Relaxed structures from a DFT study of Be on W's site in WO3 (P21/c)

They can include metastable forms and reference structures, such as a clean host or a free molecule. Learned potentials proposed many of the starting structures, and made any amorphous part.

A periodic cell (BeO48W15, charge +2), relaxed in HSE06 with forces of up to 0.21 eV/Å left:
64
Lattice="0 -10.3897 0 10.5708 0 0.0118 5.0934 -5.1948 7.7434" pbc="T T T"
O 3.847 -6.736 0.016
O 4.176 -1.518 0.041
O 9.445 -6.794 0.053
O 9.154 -1.523 0.055
O 0.79 -10.494 1.036
O 1.75 -9.709 1.148
O 7.796 -5.462 1.544
O 5.104 -5.036 1.515
W 6.627 -4.141 1.556
O 10.348 -10.128 1.695
W 6.419 -8.977 1.681
W 1.125 -3.785 1.658
O 7.64 -10.598 1.754
O 4.941 -10.172 1.785
O 2.515 -5.133 1.819
O 10.381 -4.998 1.787
O 2.657 -2.403 1.931
O 8.08 -8.031 2.046
O 5.42 -7.533 2.046
O 10.61 -2.323 2.029
W 4.166 -11.851 2.199
W 8.909 -11.817 2.186
O 10.781 -7.596 2.248
W 9.293 -6.658 2.188
W 3.803 -6.368 2.219
O 5.518 -2.558 2.229
O 2.8 -7.809 2.326
O 8.008 -2.928 2.314
Be 12.01 -8.457 2.584
O 6.534 -4.465 3.722
O 9.145 -11.362 3.844
O 11.859 -9.419 3.812
O 6.474 -9.25 3.798
O 11.825 -3.95 3.786
O 3.953 -11.536 3.906
O 9.081 -6.27 3.873
O 4.001 -6.04 3.92
W 6.64 -4.003 5.376
O 7.673 -12.929 5.461
W 6.436 -8.947 5.52
O 12.992 -7.676 5.519
W 11.721 -3.74 5.512
O 10.259 -13.079 5.59
W 11.955 -9.145 5.56
O 10.332 -7.96 5.611
O 4.973 -7.877 5.6
O 5.117 -13.223 5.694
O 12.995 -12.86 5.703
O 7.684 -7.651 5.657
O 5.293 -10.513 5.95
O 7.835 -10.277 5.942
O 10.57 -5.298 5.862
O 10.546 -10.499 6.046
O 13.227 -10.336 5.986
W 9.29 -6.561 6.042
O 13.142 -5.072 5.965
W 4.032 -11.787 6.059
W 9.089 -11.561 6.071
W 14.397 -6.344 6.085
O 7.883 -5.099 6.075
O 5.296 -5.273 6.15
O 11.605 -14.052 7.698
O 6.34 -8.825 7.675
O 11.823 -8.763 7.657

A periodic cell (BeO48W15, net moment 2 μB), relaxed in HSE06 with forces of up to 0.19 eV/Å left:
64
Lattice="0 -10.3897 0 10.5708 0 0.0118 5.0934 -5.1948 7.7434" pbc="T T T"
O 3.847 -6.802 0.035
O 9.165 -1.587 0.044
O 9.251 -6.71 0.128
O 3.91 -1.547 0.079
O 0.733 -9.361 0.877
O 4.943 -5.056 1.595
W 6.329 -3.964 1.617
W 6.523 -9.09 1.698
O 10.244 -4.828 1.742
W 1.207 -3.886 1.672
O 8.024 -10.406 1.767
O 5.244 -10.333 1.754
O 2.34 -5.359 1.789
O 7.641 -5.292 1.8
O 2.621 -10.5 2.005
O 5.366 -7.661 2.042
O 10.75 -2.199 2
O 5.453 -2.44 2.08
W 9.06 -11.863 2.214
O 7.988 -7.873 2.212
O 10.723 -7.35 2.231
W 3.752 -6.615 2.187
W 9.068 -6.427 2.211
O 2.749 -2.787 2.196
O 7.996 -2.835 2.237
W 3.844 -11.724 2.269
Be 1.709 -9.247 2.255
O 2.698 -7.992 2.262
O 6.49 -9.369 3.838
O 11.66 -9.402 3.788
O 6.309 -4.213 3.826
O 11.693 -4.097 3.843
O 9.191 -11.497 3.923
O 3.914 -6.243 3.886
O 9.231 -6.198 3.932
O 4.009 -11.554 4.004
O 7.593 -12.892 5.542
W 6.471 -9.023 5.546
W 11.698 -9.049 5.505
O 12.896 -7.717 5.531
W 6.416 -3.861 5.528
O 12.916 -12.873 5.641
O 4.927 -8.019 5.625
O 10.2 -8.002 5.63
O 7.627 -7.661 5.585
W 11.744 -3.829 5.564
O 10.208 -13.22 5.702
O 4.925 -13.229 5.784
O 7.894 -5.104 5.935
O 13.166 -5.127 5.935
O 10.553 -10.599 6.042
O 7.879 -10.301 5.972
O 13.168 -10.316 5.967
W 9.099 -11.664 6.074
W 14.423 -11.62 6.129
O 5.3 -10.57 6.067
W 14.402 -6.466 6.074
W 9.131 -6.427 6.118
O 5.285 -5.418 6.068
O 10.594 -5.389 6.084
O 6.634 -14.101 7.714
O 11.756 -14.062 7.722
O 6.443 -8.826 7.698
O 11.681 -8.848 7.66

A periodic cell (BeO48W15), relaxed in HSE06 with forces of up to 0.23 eV/Å left:
64
Lattice="0 -10.3897 0 10.5708 0 0.0118 5.0934 -5.1948 7.7434" pbc="T T T"
O 3.84 -6.794 0.038
O 9.222 -6.739 0.114
O 3.9 -1.557 0.066
O 9.162 -1.566 0.051
O 0.738 -9.208 0.89
O 4.966 -5.066 1.59
W 6.342 -3.963 1.624
O 5.22 -10.341 1.73
W 6.502 -9.113 1.694
O 10.273 -4.874 1.72
W 1.198 -3.905 1.668
O 8.001 -10.427 1.781
O 2.36 -5.363 1.809
O 7.66 -5.313 1.787
O 2.589 -10.516 1.979
O 5.377 -7.667 2.031
O 10.75 -2.218 1.986
O 5.449 -2.447 2.08
O 7.987 -7.906 2.24
O 10.691 -7.441 2.245
W 3.764 -6.606 2.195
W 9.062 -6.476 2.209
O 8.009 -2.853 2.248
O 2.759 -2.799 2.206
W 9.058 -1.483 2.215
W 3.822 -11.731 2.266
Be 1.723 -9.227 2.28
O 2.724 -7.993 2.287
O 6.454 -9.379 3.837
O 11.682 -9.415 3.806
O 6.322 -4.224 3.815
O 11.676 -4.09 3.836
O 9.212 -11.5 3.919
O 3.946 -6.238 3.894
O 9.228 -6.172 3.922
O 3.992 -11.53 3.998
O 7.596 -12.888 5.525
W 6.468 -9.022 5.545
W 11.705 -9.039 5.516
O 12.907 -7.71 5.538
W 6.418 -3.853 5.513
O 12.907 -12.872 5.627
O 4.936 -8.002 5.646
O 10.207 -7.992 5.625
O 7.631 -7.663 5.559
W 11.735 -3.828 5.558
O 10.204 -13.215 5.711
O 4.925 -13.221 5.753
O 13.164 -5.123 5.921
O 7.873 -10.302 5.958
O 13.161 -10.313 5.976
O 7.881 -5.099 5.952
W 9.098 -11.657 6.078
W 14.417 -11.62 6.126
O 5.289 -10.562 6.082
O 10.547 -10.588 6.054
W 14.404 -6.45 6.08
W 9.124 -6.426 6.107
O 5.285 -5.391 6.09
O 10.585 -5.385 6.08
O 11.764 -14.073 7.721
O 6.653 -14.019 7.716
O 6.466 -8.837 7.696
O 11.693 -8.842 7.666

A periodic cell (BeO48W15, charge +2), relaxed in DD-RSH-CAM with forces of up to 0.60 eV/Å left:
64
Lattice="0 -10.3897 0 10.5708 0 0.0118 5.0934 -5.1948 7.7434" pbc="T T T"
O 9.451 -6.713 0.043
O 4.195 -1.468 0.029
O 9.14 -1.454 0.051
O 0.764 -10.477 1.056
O 1.716 -9.755 1.184
O 7.842 -5.42 1.593
O 5.155 -5.103 1.552
W 6.633 -4.152 1.56
O 10.341 -10.153 1.714
W 6.414 -8.991 1.685
W 1.13 -3.79 1.665
O 7.665 -10.572 1.816
O 4.969 -10.216 1.837
O 10.431 -5.021 1.842
O 2.567 -5.07 1.883
O 2.634 -2.349 1.886
O 8.04 -7.993 2
O 5.364 -7.59 1.991
O 10.592 -2.342 1.963
W 8.911 -11.817 2.179
O 2.736 -7.764 2.244
O 10.74 -7.637 2.183
W 9.284 -6.665 2.18
W 3.793 -6.373 2.211
O 5.474 -2.608 2.167
W 4.164 -1.48 2.194
O 7.972 -2.892 2.268
Be 11.981 -8.402 2.6
O 6.524 -4.405 3.727
O 9.172 -11.436 3.837
O 11.861 -9.328 3.829
O 6.468 -9.168 3.812
O 11.816 -3.864 3.8
O 3.957 -11.629 3.9
O 9.098 -6.332 3.862
O 4.007 -6.128 3.907
W 6.647 -3.999 5.384
O 7.728 -12.976 5.489
W 6.451 -8.935 5.527
W 11.731 -3.731 5.521
W 11.963 -9.148 5.573
O 10.387 -7.905 5.649
O 13.049 -7.733 5.587
O 5.176 -13.172 5.749
O 10.32 -13.031 5.658
O 5.034 -7.829 5.669
O 7.736 -7.701 5.706
O 13.046 -12.924 5.764
O 10.524 -5.25 5.822
O 5.238 -10.466 5.896
O 13.174 -10.398 5.932
O 7.79 -10.327 5.875
O 13.106 -5.127 5.892
O 10.495 -10.448 6.001
W 9.304 -6.551 6.046
O 7.84 -5.152 6.037
W 4.044 -11.779 6.056
W 9.085 -11.551 6.058
W 14.395 -6.339 6.089
O 5.253 -5.226 6.122
O 11.605 -14.133 7.715
O 8.928 -11.856 7.742
O 6.357 -8.904 7.694
O 11.815 -8.833 7.657

A periodic cell (BeO48W15, charge +2), relaxed in DD-RSH-CAM with forces of up to 0.37 eV/Å left:
64
Lattice="0 -10.3897 0 10.5708 0 0.0118 5.0934 -5.1948 7.7434" pbc="T T T"
O 9.452 -6.719 0.045
O 4.195 -1.467 0.027
O 9.153 -1.435 0.058
O 0.811 -10.519 1.037
O 1.764 -9.733 1.162
O 5.151 -5.1 1.542
O 7.839 -5.42 1.587
W 6.632 -4.151 1.558
O 10.4 -10.153 1.739
W 6.408 -8.991 1.686
W 1.125 -3.791 1.667
O 7.668 -10.569 1.81
O 4.968 -10.216 1.838
O 10.432 -5.026 1.841
O 2.564 -5.069 1.886
O 2.63 -2.352 1.885
O 8.043 -7.997 2
O 5.368 -7.585 1.993
O 10.577 -2.353 1.971
W 8.907 -11.821 2.18
O 10.738 -7.63 2.2
W 9.279 -6.666 2.185
W 3.795 -6.367 2.217
O 5.468 -2.61 2.164
W 4.158 -1.481 2.194
O 2.738 -7.758 2.255
O 7.957 -2.888 2.281
Be 11.986 -8.403 2.604
O 6.521 -4.408 3.721
O 9.172 -11.425 3.832
O 11.86 -9.339 3.824
O 6.465 -9.168 3.812
O 11.816 -3.865 3.802
O 3.956 -11.63 3.899
O 9.083 -6.33 3.865
O 4.008 -6.121 3.91
W 6.646 -4 5.375
O 7.731 -12.979 5.485
W 6.444 -8.937 5.528
W 11.726 -3.732 5.521
W 11.962 -9.151 5.567
O 10.389 -7.901 5.646
O 13.048 -7.736 5.583
O 10.321 -13.026 5.659
O 5.031 -7.828 5.672
O 7.736 -7.708 5.711
O 5.181 -13.168 5.75
O 13.049 -12.93 5.767
O 10.515 -5.246 5.82
O 5.232 -10.464 5.899
O 13.169 -10.401 5.936
O 7.783 -10.332 5.875
O 13.095 -5.133 5.897
O 10.489 -10.442 6.003
W 9.299 -6.55 6.043
O 7.829 -5.155 6.039
W 4.041 -11.78 6.059
W 9.083 -11.552 6.057
W 14.396 -6.337 6.087
O 5.241 -5.221 6.097
O 11.601 -14.133 7.716
O 8.924 -11.854 7.742
O 6.354 -8.904 7.697
O 11.819 -8.827 7.655

A periodic cell (BeO48W15, charge -1, atomic moments summing to 0.8 μB), relaxed in r2SCAN with forces of up to 0.73 eV/Å left:
64
Lattice="0 -10.3897 0 10.5708 0 0.0118 5.0934 -5.1948 7.7434" pbc="T T T"
O 3.847 -6.871 0.033
O 9.17 -1.682 0.04
O 9.177 -6.713 0.115
O 3.928 -1.618 0.057
O 0.701 -9.355 0.862
O 4.887 -5.039 1.552
W 6.374 -4.039 1.597
O 8.013 -10.448 1.689
O 5.256 -10.297 1.724
W 6.562 -9.035 1.705
O 2.298 -5.402 1.734
O 7.603 -5.356 1.74
O 10.238 -4.824 1.741
W 1.221 -3.865 1.677
O 2.629 -10.545 1.947
O 10.78 -2.179 2.035
O 5.384 -7.618 2.087
O 5.512 -2.441 2.107
W 3.911 -11.74 2.247
W 3.744 -6.601 2.184
O 2.795 -2.836 2.22
W 9.053 -1.486 2.215
Be 1.737 -9.252 2.254
O 2.716 -8.022 2.305
O 8.042 -7.925 2.264
O 10.734 -7.357 2.287
W 9.247 -6.494 2.278
O 8.037 -2.9 2.288
O 11.664 -9.465 3.781
O 6.514 -9.432 3.839
O 6.299 -4.28 3.838
O 11.713 -4.16 3.837
O 9.168 -11.44 3.927
O 3.887 -6.174 3.888
O 4.045 -11.516 3.998
O 9.117 -6.082 4.004
O 7.548 -12.833 5.498
W 6.464 -9.031 5.549
W 11.684 -9.034 5.495
O 12.846 -7.652 5.482
W 6.409 -3.855 5.54
O 10.172 -13.251 5.648
O 12.874 -12.819 5.576
O 4.88 -8.054 5.564
O 10.149 -8.024 5.563
O 7.566 -7.609 5.561
W 11.746 -3.834 5.568
O 4.877 -13.265 5.788
O 7.92 -10.248 6.031
O 13.203 -10.246 5.954
O 13.207 -5.075 6
O 7.912 -5.032 6.042
W 9.097 -11.668 6.07
W 14.409 -11.611 6.13
O 5.338 -10.593 6.121
O 10.584 -10.629 6.067
W 14.402 -6.478 6.072
W 9.117 -6.408 6.087
O 5.313 -5.456 6.103
O 10.63 -5.41 6.114
O 11.682 -8.816 7.63
O 6.636 -14.073 7.715
O 11.763 -13.964 7.713
O 6.43 -8.764 7.692

A periodic cell (BeO48W15, charge -4), relaxed in r2SCAN with forces of up to 0.75 eV/Å left:
64
Lattice="0 -10.3897 0 10.5708 0 0.0118 5.0934 -5.1948 7.7434" pbc="T T T"
O 3.947 -6.838 0.041
O 9.258 -6.846 0.037
O 6.589 -3.532 0.034
O 3.988 -1.647 0.005
Be 1.249 -9.829 1.134
O 2.436 -10.67 1.587
O 10.414 -10.334 1.621
O 7.73 -10.481 1.689
O 5.055 -10.152 1.694
W 6.519 -9.041 1.68
O 2.408 -5.367 1.655
O 7.744 -5.307 1.723
O 5.049 -4.974 1.731
O 10.354 -5.008 1.668
W 1.245 -3.876 1.673
W 6.543 -3.951 1.779
W 3.845 -11.666 2.188
W 9.224 -11.6 2.198
O 2.838 -8.023 2.199
O 8.033 -7.944 2.212
O 10.727 -7.604 2.19
O 5.462 -7.547 2.192
W 3.791 -6.597 2.2
W 9.331 -6.599 2.213
O 2.777 -2.822 2.23
O 8.059 -2.668 2.221
O 10.719 -2.454 2.227
O 5.389 -2.344 2.194
O 6.515 -9.429 3.849
O 3.825 -11.274 3.926
O 9.213 -11.254 3.947
O 3.787 -6.154 3.931
O 9.251 -6.166 3.946
O 11.798 -4.258 3.866
O 6.524 -4.169 3.897
O 11.812 -9.585 4.021
O 4.853 -13.188 5.53
O 12.838 -12.738 5.544
W 6.45 -8.979 5.549
O 4.878 -8.057 5.537
O 7.561 -7.564 5.533
O 10.171 -13.217 5.551
O 7.567 -12.708 5.571
W 11.739 -9.025 5.63
O 10.154 -8.054 5.569
O 12.835 -7.554 5.574
W 11.742 -3.792 5.561
W 6.447 -14.152 5.694
W 9.178 -6.409 6.04
W 14.381 -6.409 6.04
O 5.35 -5.481 5.953
O 8.037 -5.01 5.979
W 9.122 -11.592 6.082
W 14.435 -11.598 6.078
O 5.393 -10.611 6.08
O 7.986 -10.156 6.088
O 10.705 -5.408 6.101
O 13.269 -4.94 6.094
O 10.657 -10.634 6.18
O 13.288 -10.173 6.162
O 6.4 -14.175 7.545
O 11.67 -13.882 7.691
O 6.399 -8.694 7.687
O 14.34 -6.841 7.749

A periodic cell (BeO48W15), relaxed in DD-RSH-CAM with forces of up to 0.21 eV/Å left:
64
Lattice="0 -10.3897 0 10.5708 0 0.0118 5.0934 -5.1948 7.7434" pbc="T T T"
O 3.844 -6.737 0.025
O 9.152 -1.524 0.037
O 9.238 -6.629 0.118
O 3.918 -1.462 0.071
O 0.806 -9.405 0.883
O 4.997 -5.106 1.632
W 6.332 -3.972 1.611
W 6.522 -9.098 1.703
W 1.209 -3.888 1.684
O 5.297 -10.375 1.824
O 8.058 -10.368 1.818
O 2.381 -5.314 1.843
O 10.278 -4.856 1.805
O 7.68 -5.237 1.866
O 5.328 -7.707 1.997
O 5.398 -2.484 2.012
O 10.706 -2.223 1.966
O 2.69 -10.447 2.075
O 7.947 -7.83 2.15
O 2.707 -2.727 2.139
W 9.046 -11.858 2.211
O 2.671 -7.949 2.216
O 10.679 -7.4 2.151
W 3.756 -6.614 2.185
W 9.058 -6.423 2.213
O 7.94 -2.78 2.183
W 3.851 -11.72 2.277
Be 1.738 -9.229 2.255
O 11.666 -9.341 3.784
O 6.288 -4.14 3.84
O 9.185 -11.561 3.916
O 6.488 -9.285 3.852
O 3.925 -6.304 3.878
O 9.224 -6.277 3.922
O 11.698 -4.02 3.856
O 4.017 -11.647 4.001
W 11.702 -9.05 5.497
W 6.419 -3.859 5.537
O 7.646 -12.949 5.579
W 6.47 -9.021 5.557
O 12.939 -7.77 5.573
W 11.747 -3.827 5.571
O 12.966 -12.933 5.708
O 4.973 -7.969 5.676
O 10.255 -7.958 5.667
O 7.674 -7.722 5.659
O 10.262 -13.17 5.75
O 4.987 -13.178 5.851
O 7.819 -10.359 5.926
O 13.119 -10.373 5.904
O 7.844 -5.166 5.87
O 13.112 -5.183 5.882
O 10.494 -10.551 5.989
O 5.24 -10.523 6.017
O 5.225 -5.367 6.038
O 10.538 -5.342 6.027
W 9.088 -11.661 6.068
W 14.414 -11.618 6.127
W 14.391 -6.46 6.075
W 9.124 -6.422 6.114
O 6.688 -14.187 7.711
O 11.747 -14.145 7.735
O 6.425 -8.895 7.717
O 11.686 -8.924 7.661
